Computed values

cubic Zn3NiO4 in Pm-3m
functional: PBE
mean atomic volume: 10 Å³ per atom

tetragonal NaSr2GdTe4 in I4/mmm
functional: HSE06
largest atom-resolved magnetic moment: 7.05 μB
saturation magnetization: 0.00 T

MnPSe3 in R-3
functional: r2SCAN+rVV10
computed minimum vertical gap between the valence and conduction bands: 1.65 eV
measured: band gap = 2.29 eV (295 K, optical transmission)

orthorhombic VRuP in Pnma
functional: r2SCAN
ρ: 7.65 g/cm^3
cohesion energy: 5.58 eV atom⁻¹
electronic DOS g(EF): 0.27 per eV per atom